DFT results

formula & symmetry & theory & remark & result & lab value \\
\hline
Mg$_{2}$InTaN$_{4}$ & I-42m & r2SCAN shifted to the HSE06 gap & - & refractive index at long wavelengths 2.26; electronic permittivity 5.11; refractive index at 589 nm 2.34; birefringence at long wavelengths 0.068; birefringence at 589 nm 0.079; Abbe number 22 & - \\
Mg$_{12}$Ga$_{6}$Sn & R-3 & r2SCAN meta-GGA & - & permittivity at 633 nm (ε1) -35; permittivity at 633 nm (ε2) 26 & - \\
C$_{18}$H$_{10}$Br$_{2}$N$_{2}$O$_{4}$ & P2$_{1}$/c & r2SCAN+rVV10 & - & energy above hull 322 meV/atom; cohesive energy 5.31 eV/atom; density 1.97 g/cm³ & - \\
C6H13N3O9S2 & P-1 & r2SCAN+rVV10 & - & volume 9.4 Å³ per atom & volume 9.93 Å³/atom (293 K, diffraction) \\
NpNb$_{2}$O$_{8}$ & C2/m & r2SCAN meta-GGA & - & electron density of states mass 27 m_e; effective density of conduction states at 300 K 3.6e+21 per cm³; distance to the next conduction band of its spin 0.21 eV; hole mass 44 m_e; hole density of states mass 24 m_e; effective density of valence states at 300 K 3e+21 per cm³ & - \\
LaGeBO5 & P31 & r2SCAN + spin-orbit coupling & - & r2SCAN gap with the coupling 4.86 eV & - \\
YMg$_{4}$Cu & Pmma & r2SCAN meta-GGA & - & reflectance (450 nm) 67 %; reflectance (550 nm) 73 %; reflectance (633 nm) 73 %; reflectance (650 nm) 72 % & - \\
LaPt$_{2}$O$_{4}$ & I4$_{1}$/a & r2SCAN meta-GGA & metallic, and in good metals electrons carry most of the heat & bulk over shear modulus 4.04; longitudinal sound speed 4.47 km/s; transverse sound speed 1.93 km/s; mean sound speed 2.18 km/s; Debye temperature 275 K; minimum lattice thermal conductivity 0.83 W/(m K) & - \\
Nb3RuIr2 & Cmmm & r2SCAN meta-GGA & - & reflectance (450 nm) 63 %; reflectance (550 nm) 60 %; reflectance (633 nm) 55 %; reflectance (650 nm) 53 % & - \\
Rb$_{3}$Pb$_{2}$CeS$_{6}$ & C2/m & r2SCAN+rVV10 & - & mean Bader charge (Rb) 0.80 e; mean Bader charge (Pb) 1.11 e; mean Bader charge (Ce) 1.96 e; mean Bader charge (S) -1.10 e & - \\
RbLiAcCl5 & C2/c & r2SCAN+rVV10 & - & formation energy -2.48 eV per atom & - \\
Sc$_{4}$PdZn$_{2}$Al & R-3m & r2SCAN meta-GGA & metallic, and in good metals electrons carry most of the heat & bulk over shear modulus 1.96; longitudinal sound speed 5.51 km/s; transverse sound speed 3.04 km/s; mean sound speed 3.39 km/s; Debye temperature 381 K; minimum lattice thermal conductivity 0.92 W/(m K) & - \\
TlAg$_{2}$CeBr$_{6}$ & R3 & r2SCAN+U & - & formation energy -1.25 eV per atom & - \\
SrPdGa & P2$_{1}$/c & r2SCAN meta-GGA & - & unscreened plasma energy of free electrons 2.29 eV; least unscreened plasma energy over polarisations 2.10 eV; lowest plasmon 11.53 eV; plasmonic quality −ε1/ε2 at 633 nm 0.55; sunlight absorbed by an opaque piece 40 %; daylight through a 10 nm film 36 % & - \\
SrCaSn & Pnma & r2SCAN + spin-orbit coupling & - & valence spin splitting 0.00 meV; valence spin splitting coefficient α 0.00 eV Å; conduction spin splitting 0.00 meV; conduction spin splitting coefficient α 0.00 eV Å & - \\
Sc$_{5}$Ru$_{6}$Sb & Immm & HSE06 hybrid DFT & - & calculated band gap with spin-orbit coupling 0.00 eV & - \\
BaRu4Ge4 & I4/m & r2SCAN meta-GGA & - & mean Bader charge (Ba) 1.32 e; mean Bader charge (Ru) -0.40 e; mean Bader charge (Ge) 0.07 e & - \\
CuAsTe & Pnma & r2SCAN meta-GGA & - & elastic constant (C44) 31.5 GPa; elastic constant (C55) 34.2 GPa; elastic constant (C66) 16.3 GPa & - \\
C$_{14}$H$_{12}$CuN$_{6}$O$_{2}$S$_{2}$ & P-1 & HSE06 hybrid DFT & - & calculated band gap 2.89 eV & - \\
Mn$_{3}$Ta$_{2}$Se$_{8}$ & Pbam & r2SCAN meta-GGA & - & mean Bader charge (Mn) 0.94 e; mean Bader charge (Ta) 1.63 e; mean Bader charge (Se) -0.76 e & - \\
CsBC$_{3}$ClF$_{9}$ & P2$_{1}$3 & r2SCAN meta-GGA & - & electron effective mass 6.60 electron masses & - \\
Ti$_{6}$CoSn$_{2}$ & P-62m & r2SCAN meta-GGA & - & resistivity times mean free path along worst axis 83.8 ×10⁻¹⁶ Ω m² & - \\
Zr4Fe3Ru & P4/mmm & r2SCAN meta-GGA & - & largest spin moment within a sphere 1.52 μB & - \\
TiTeS & P2$_{1}$/m & r2SCAN+rVV10 & - & formation energy -1.17 eV per atom & - \\
K$_{4}$(O$_{2}$)$_{3}$ (potassium sesquioxide) & Cc & r2SCAN meta-GGA & - & mean Bader basin volume (K) 19.0 Å³; mean Bader basin volume (O) 15.3 Å³ & - \\
B$_2$CuRh$_3$ & Ibam & r2SCAN meta-GGA & - & states at the Fermi level 0.44 per eV per atom & - \\
Bi2Se4Cl7 & P-1 & r2SCAN+rVV10 & - & hole density of states mass 5.0 m_e; effective density of valence states at 300 K 2.8e+20 per cm³; distance to the next valence band 0.00 eV & - \\
K$_{2}$TeClF$_{5}$ & P2$_{1}$/c & r2SCAN meta-GGA & - & elastic constant (C11) 29.1 GPa; elastic constant (C12) 17.6 GPa; elastic constant (C13) 8.4 GPa; elastic constant (C22) 30.8 GPa; elastic constant (C23) 13.3 GPa; elastic constant (C33) 37.0 GPa & - \\
Sr$_{5}$Pt$_{2}$Au$_{2}$ & Cmce & r2SCAN meta-GGA & - & volume 29.6 Å³ per atom & - \\
MnNbMoO6 & P42nm & r2SCAN+U & - & shear modulus 77.0 GPa; Young's modulus 202 GPa; Poisson ratio 0.31; density 5.42 g/cm³; hydrostatic bulk modulus 177 GPa; universal anisotropy index 1.1 & - \\
SrGe$_{2}$B$_{2}$O$_{8}$ & Pnma & r2SCAN meta-GGA & - & quadrupole coupling size (Ge) 12.4 MHz; highest NQR line (Ge) 1.93 MHz; field gradient Vzz (B) -0.43 ×10²¹ V/m²; field gradient's asymmetry (B) 0.70; quadrupole coupling size (B) 0.418 MHz; highest NQR line (B) 0.225 MHz & - \\
SrY$_{2}$Ni$_{9}$ & R-3m & r2SCAN meta-GGA & - & site moments (Sr) -0.03 μB; site moments (Y) -0.07 μB & - \\